| compound | symmetry | case | experiment | method | remark | net spin moment [μ_B/atom] |
|---|---|---|---|---|---|---|
| BaGd | Pm-3m | +1% biaxial strain in the (001) plane | - | LDA | - | 3.8 |
| TaTiCo₆Al₄ | Pmm2 | -1.5% biaxial strain in the (001) plane, other dimensions held | - | PBE | - | 0.2 |
| HfCo2 | Fd-3m | -1.5% biaxial strain in the (001) plane | - | PBEsol | doubtful | 0.1 |
| LiFeBiNbO6 | Pm | - | - | WC | - | 0.5 |
| Fe₃CoPd₃ | Imm2 | on the lattice of Fe3CoNi3 | - | LDA | - | 1.2 |
| NaEuZn2 | P4/mmm | at 1 GPa | - | WC | - | 0.0 |
| NiTiF₆ | Fm3̄m | - | - | PBE+U | - | 0.2 |
| rock-salt chromium(III) nitride | - | - | - | r²SCAN+rVV10 | not the ground state | 1.5 |
| VTi₂ZrN₄ | P2/m | +2% biaxial strain in the (010) plane | - | PBEsol | - | 0.1 |
| Pd₄Co₂Si₃ | Amm2 | spins alternating (010) planes | - | r2SCAN | - | 0.0 |
| Li2VSe2 | P-4m2 | - | - | LDA | - | 0.6 |
| Ni₃Pd | Pm3̄m | on the lattice of PdPt3 | unstrained Ni0.75Pd0.25 (alloy, Fm-3m): saturation moment per atom 0.59 μB | PBEsol | - | 0.6 |